Simulation summary

formula & symmetry & system & measured & method & remark & result \\
\hline
ordered Ta2Mo0.5W0.5CN2 & Cm & - & - & SCAN & doubtful: it includes the strain energy of another functional's geometry & mixing enthalpy with respect to Amm2 Ta2WCN2 and Amm2 Ta2MoCN2 -0.007 meV per atom \\
thortveitite-type Mg2As2O7 & C2/m & (110) surface, 10.2 Å film & - & PET-OMat-S (machine-learned potential) & - & specific surface energy 0.5 J/m2 \\
CaGaGeH & P3m1 & (11-20) surface, 4.2 Å film & - & DFT (PBE) & - & ionization potential (IP) 4.1 eV \\
ordered Cd0.2Zn0.8Se & Cm & neutral point defect Vac_Se (site 3 of 5), 30-atom cell, μ_i = μ_i(pure element) & - & PET-OMat-S (machine-learned potential) & - & formation energy E_f 3.6 eV \\
TaBiBa2O6 & Pm & neutral point defect H_i, 30-atom supercell & - & DFT (PBE) & doubtful: the moment doesn't fit the electron count, so bands are partly filled on this k-mesh & net μ_spin per cell 0.667 μB; largest atomic spin magnetic moment 0.156 μB \\
ordered MoGe0.5Si1.5 & Amm2 & point defect In_Si (next to 3 Ge, 5 Mo and 2 Si), dopant: In, 16.7% & - & DFT (r2SCAN) & - & electronic DOS in a window of about ±0.4 eV centered on the Fermi energy 0.259 states/eV per atom \\
NiCoMn2P2 & Pmn21 & - & - & MACE-MPA-0 (machine-learned potential) & - & G_H 90.42 GPa; aggregate Young's modulus Y (VRH) 220.2 GPa; VRH Poisson's ratio 0.218; longitudinal wave speed c_L in a polycrystal 5.953 km/s; transverse sound velocity v_t of the polycrystalline aggregate 3.576 km/s; θ_D from elastic constants 524.3 K \\
trinickel disulfide & - & (10-11) surface slab, approximately 8 Å thick, with V on the outermost Ni sites & - & DFT (PBE) & - & electron work function 3.7 eV \\
tantala(010) surface & Cmmm & slab thickness = 19.5 Å & - & DFT (PBEsol) & - & specific surface energy 0.8 J/m2 \\
ordered Ga0.25Al0.75Sb0.5As0.5 & Amm2 & - & - & DFT (r2SCAN) & - & directionally averaged hole effective mass (harmonic mean) 0.176 m_0; mixing enthalpy with respect to Amm2 GaAl3As4 and Amm2 GaAl3Sb4 39.00 meV per atom \\
GaAlInScO6 & R3 & - & - & MACE-MPA-0 (machine-learned potential) & - & formation energy -2.6 eV/atom \\
ordered BaZr0.75Ti0.25O3 & Im-3m & - & - & DFT (PBEsol) & - & atomic volume 14 Å³ per atom \\
TiGeSi & F222 & - & - & DFT (LDA) & - & electronic DOS in a window of about ±0.4 eV centered on the Fermi energy 0.385 states/eV per atom \\
ordered HgS0.5Se0.5 & P-4m2 & neutral point defect Se_S, 32-atom cell, μ_i = μ_i(pure element) & - & DFT (LDA) & doubtful: it includes the strain energy of another functional's geometry & formation energy E_f 0.1 eV \\
AlGaF6 & P4/mmm & - & - & DFT (PBEsol) & - & calculated widest band gap in the vicinity of the Fermi level 5.114 eV; calculated gap between the highest occupied and lowest unoccupied levels 5.114 eV \\
NbSi3C4(11-20) surface & P3m1 & slab thickness = 4.7 Å & - & DFT (PBEsol) & - & nearest-neighbor distance averaged over all atoms 1.850 Å; film thickness measured between the outermost atomic centers 3.360 Å; minimum distance between any two atoms 1.789 Å \\
Ir2SbAsS2 & P21 & point defect Te_Sb, 1 of 4 replaced & - & PET-OMat-S (machine-learned potential) & - & energy of substitution 0.5 eV \\
Al2SeS & Pmn21 & (100) surface, 5.6 Å film & - & PBE0@PBE & - & calculated band-gap energy 2.0 eV \\
ordered Hf0.5Ti0.5Se2 & C2/m & free-standing 2D crystal, 1-layer-thick film & - & DFT (LDA) & - & electronic DOS in a window of about ±0.2 eV centered on the Fermi energy 0.210 states/eV per atom \\
Al7Cu & P2/m & neutral point defect Cu_Al (site 5 of 5), copper-rich, 32 atoms/cell & - & DFT (PBEsol) & - & formation energy E_f -0.2 eV \\
Au2Ti(001) surface & I4/mmm & slab thickness = 4.2 Å & - & WC & - & magnetic moment per atom 0.1 μB/atom \\
ordered Hg0.4Zn0.6S0.8Se0.2 & R3m & - & - & DFT (PBEsol) & without LO-TO splitting & highest phonon wavenumber at q = 0 (without LO–TO splitting) 330 cm^-1 \\
Al & Fm-3m & - & volume = 16.60 Å³/atom (diffraction) & DFT (r2SCAN) & - & atomic volume 16 Å³ per atom \\
Ni4Pt3 & C2/m & - & - & DFT (PBE) & - & magnetic moment per atom 0.6 μB/atom \\
C15 Mo2Zr & - & point defect Hf_Zr, 1 of 8 replaced & - & PET-MAD-S 1.6 (machine-learned potential) & - & energy of substitution -0.1 eV \\
Y3C2I & P-3m1 & neutral point defect Vac_C, 24-atom supercell & - & DFT (r2SCAN) & doubtful & net μ_spin per cell 0.436 μB; largest atomic spin magnetic moment 0.040 μB \\
ZnCaCd2Mg2O6 & Cm & - & - & DFT (PBEsol) & - & atomic volume 14 Å³ per atom \\
Zr2HfN3 & P21/m & neutral point defect Vac_N (next to 3 Hf and 3 Zr), 24-atom cell, μ_i = μ_i(pure element) & - & DFT (PBEsol) & - & formation energy E_f 3.7 eV \\
AuCrO2 & R-3m & (11-20) surface, 9.1 Å film & - & DFT (PBE) & - & magnetic moment per atom 0.8 μB/atom \\
BiInSe2Te & R3m & sheet, 1 layer & - & HSE06@PBE & doubtful & ionization potential (IP) 6.0 eV \\
ordered Sn0.5Ge0.5O2 & Cmmm & neutral point defect Vac_Sn, 24-atom supercell & - & hybrid DFT (HSE06) & - & calculated gap between the highest occupied and lowest unoccupied levels 0.000 eV; largest atomic spin magnetic moment 0.531 μB \\
CdCu2Li(10-10) surface & P63/mmc & slab thickness = 11.0 Å & - & DFT (PBEsol) & - & electron work function 4.2 eV \\